Compound, Space group, Case, Functional, Remark, Result, experimental value
ordered Zr₀.₅Ti₀.₅FeIrIn, P4̄m2, -, PBEsol, -, formation energy -0.38 eV per atom, -
CrB-type NbB, Cmcm, "(010) biaxial strain, ε = +1%", r²SCAN, -, volume per atom 11.6 Å^3/atom, unstrained NbB (Cmcm): volume 11.39 Å³/atom (diffraction)
Ti6MoCu, Pmmm, -, MACE-MPA-0 (machine-learned potential), -, volume per atom 16.1 Å^3/atom, -
Hf2OCl5, I4/mmm, -, SCAN+rVV10, doubtful: it includes the strain energy of another functional's geometry, formation energy -2.20 eV per atom, -
scheelite HfGeO₄, -, -, HSE06, -, "theoretical direct gap E_g,dir 6.323 eV", -
MgSiO₃ post-perovskite, -, -, HSE06, -, "theoretical direct gap E_g,dir 7.097 eV", "MgSiO3 (enstatite, Pbca): band gap 8.8 eV (300 K, normal-incidence specular reflectance)"
Al₄GeO₄, Cmc2₁, -, PBEsol, -, electron effective mass m* 0.29 m_e, -
intermetallic WRhNi₂, P4/mmm, lattice fixed to that of TaRhNi₂, r²SCAN, -, longitudinal wave velocity of the polycrystalline aggregate 5.288 km s⁻¹; polycrystalline shear wave velocity 2.620 km s⁻¹; Debye temperature from elastic constants 373.7 K, -
intermetallic TaMoCo₆, P6̄m2, -, r²SCAN, -, mean density of states in a window of roughly ±0.2 eV centred on E_F 0.935 states/eV per atom, -
GaB₅N₃P₃, Cm, -, PET-OMAD-S (machine-learned potential), -, volume per atom 9.5 Å^3/atom, -
Ti5Rh, C2/m, -, MACE-MPA-0 (machine-learned potential), -, volume per atom 16.3 Å^3/atom, -
Sc₅Sb₄S, Immm, -, MS-B86bl, -, theoretical band gap E_g 0.00 eV, -
intermetallic Li₇Cu, C2/m, -, PET-OMat-S (machine-learned potential), -, lowest q = 0 optical phonon frequency ν_opt (minus sign if imaginary) 77.97 cm^-1, -
calcium indium telluride (CaIn₂Te₄), I422, -, HSE06, -, "theoretical direct gap E_g,dir 1.706 eV; G_VRH 9.17 GPa; isotropic Young's modulus in the Voigt–Reuss–Hill (VRH) scheme 24.67 GPa; C11 30.29 GPa; C12 28.05 GPa; C13 13.51 GPa", -
Al₃B₄N₄P₃, Imm2, -, r2SCAN+rVV10, doubtful, mean density of states in a window of roughly ±0.4 eV centred on E_F 0.125 states/eV per atom, -
ZnAl₄As₄S, R3m, "(0001) biaxial strain, ε = -3.6%", LDA, -, directional harmonic mean hole mass ⟨1/m_h*⟩⁻¹ 0.298 m_e, -